Within DFT (PBEsol), In₆AlP₂As₅ in Cm is found to have a volume of 26.6 Å³ per atom.
Within DFT (PBEsol), VSbO₂Se₂ in Cmmm is found to have a volume of 17.0 Å³ per atom.
Within r2SCAN meta-GGA, K₂ClBr in P4/mmm is found to have a volume of 33.7 Å³ per atom.
Al3BN4 in P-43m was studied in PET-OMat-S (machine-learned potential), where its volume equals 9.4 Å³ per atom.
Within r2SCAN meta-GGA, TaSiC2 in P63mc (at 9 GPa) is found to have a volume of 11.8 Å³ per atom.
Within PW91, Ti4O5 in I4/m (at 6 GPa) is found to have a volume of 9.9 Å³ per atom.
Within MACE-MPA-0 (machine-learned potential), YPb₂TaO₆ in Pmm2 is found to have a volume of 16.2 Å³ per atom.
chalcopyrite copper gallium ditelluride (ε_biax = +0.8% in the (001) plane) was studied in DFT (PBE), where its volume equals 28.5 Å³ per atom.
Within PET-MAD-S 1.6 (machine-learned potential), ReMoO₆ in P6/mmm (ε_biax = +2% in the (101̄0) plane) is found to have a volume of 15.1 Å³ per atom.
Within DFT (PBE), KGdSeTe in R3m (ε_biax = +2.25% in the (0001) plane) is found to have a volume of 34.3 Å³ per atom.
Pb2BiTaO6 in P4/mmm was studied in DFT (PBE), where its volume equals 15.7 Å³ per atom.
NaLaZr₂O₆ in Fm3̄m was studied in DFT-LDA, where its volume equals 13.5 Å³ per atom.
HfZrTaO₆ in P3m1 was studied in MACE-MPA-0 (machine-learned potential), where its volume equals 10.9 Å³ per atom.
epsilon-elemental iron was studied in MEAM (force field), where its volume equals 11.8 Å³ per atom. Measurements on Fe (Im-3m) find a volume of 11.70 Å³/atom (8 K, diffraction).
Within r2SCAN meta-GGA, PbZrO3 in P4mm (+3.6% biaxial strain in the (100) plane) is found to have a volume of 15.3 Å³ per atom. In the lab, unstrained PbZrO3 (Pbam) shows a volume of 14.27 Å³/atom (100 K, diffraction).
C₂Si₃ in Cm (uniaxially strained by -3.6% along [100]) was studied in non-SCC DFTB (tight binding), where its volume equals 13.5 Å³ per atom.